Band gap, by material and method

CsMoO3(IO3) (Pna21): calculated: an optimally tuned hybrid with spin-orbit coupling 4.65 eV; r2SCAN 2.86 eV; HSE06 3.79 eV | experiment: 3.1 eV (approximate)
Ta (Im-3m): calculated: LDA 0.00 eV; PBEsol 0.00 eV; r2SCAN 0.00 eV | experiment: 0 eV (a metal, no gap)
trigonal Te: calculated: r2SCAN 0.50 eV; PBE 0.17 eV; LDA 0.00 eV | experiment: 0.34 eV (hexagonal); 0.33 eV; 0.32 eV (300 K, direct); 0.33 eV (0 K, direct)
Li4CdSn2S7 (Cc): calculated: r2SCAN 2.59 eV; HSE06 with spin-orbit coupling 3.24 eV | experiment: 2.59 eV (monoclinic)